{"compound": "MgTaPtAu", "space_group": "I-4m2", "method": "DFT-r2SCAN", "volume [Å3/atom]": 16.6}
{"compound": "Ta3Pd", "space_group": "Cmmm", "system": "P = 4 GPa", "method": "DFT-HSE06", "volume [Å3/atom]": 16.8}
{"compound": "NiAs-type VS", "system": "P = 5 GPa", "measured": "VS (P63/mmc) at ambient pressure: volume 14.21 Å³/atom (diffraction)", "method": "DFT-r2SCAN", "volume [Å3/atom]": 12.9}
{"compound": "LiC2O2", "space_group": "C2/m", "method": "DFT-PBEsol", "volume [Å3/atom]": 11.0}
{"compound": "Bi2Sb2Se3Te3", "space_group": "Imm2", "method": "DFT-r2SCAN", "volume [Å3/atom]": 30.3}
{"compound": "In2TeS", "space_group": "P4/mmm", "method": "AM05", "volume [Å3/atom]": 26.3}
{"compound": "CoCu2Al4", "space_group": "C2/m", "method": "PET-OMat-S (machine-learned potential)", "volume [Å3/atom]": 13.6}
{"compound": "Y6As2Sb3Bi", "space_group": "C2/m", "method": "DFT-r2SCAN", "volume [Å3/atom]": 28.4}
{"compound": "Cu4CoSn2S7", "space_group": "C2", "method": "MACE-MPA-0 (machine-learned potential)", "remark": "not the ground state", "volume [Å3/atom]": 19.9}
{"compound": "Ga4NP2As", "space_group": "P3m1", "system": "P3m1 order with 30% unlike pairs", "method": "GFN1-xTB (tight binding)", "volume [Å3/atom]": 20.6}
{"compound": "TiFe2Sn", "space_group": "P4/mmm", "measured": "TiFe2Sn (Fm-3m): volume 13.96 Å³/atom (diffraction)", "method": "DFT-PBEsol", "volume [Å3/atom]": 13.3}
{"compound": "LaPt3", "space_group": "Pm-3m", "measured": "volume 16.91 Å³/atom (diffraction)", "method": "rSCAN", "volume [Å3/atom]": 18.7}